DFT results

| compound | symmetry | method | remark | volume [Å^3/atom] | measured |
|---|---|---|---|---|---|
| thallium bismuth sulfide | R-3m | PET-OMat-S (machine-learned potential) | - | 28 | volume = 26.59 Å³/atom (295 K, diffraction) |
| CdI2-type FeBr2 | P-3m1 | rev-vdW-DF2 | - | 24 | volume = 25.63 Å³/atom (293 K, diffraction) |
| Li2NiO2 | Immm | MACE-MPA-0 (machine-learned potential) | doubtful: it relaxed to a cell whose proportions differ from the given one's by over 8% | 11 | volume = 9.39 Å³/atom (diffraction) |
| CaAl2ZrO6 | P4/mmm | LDA | - | 9 | - |